ordered CdS<sub>0.2</sub>Se<sub>0.2</sub>Te<sub>0.6</sub> (space group R3m), under biaxial strain of +4.5% in the (0001) plane | Stillinger-Weber (force field) | V/N 32.5 Å^3/atom
Ta<sub>7</sub>Zr (space group P4/mmm) | MACE-MPA-0 (machine-learned potential) | V/N 18.8 Å^3/atom
Ir<sub>2</sub>PdTa<sub>3</sub> (space group P4/mmm) | HSE | V/N 15.8 Å^3/atom
C<sub>2</sub>Cr<sub>3</sub> (space group Pnma), under an applied pressure of 4.5 GPa | GGA-PBEsol | V/N 8.4 Å^3/atom [measured: C2Cr3 (Pnma) at ambient pressure: volume = 8.98 Å³/atom (diffraction)]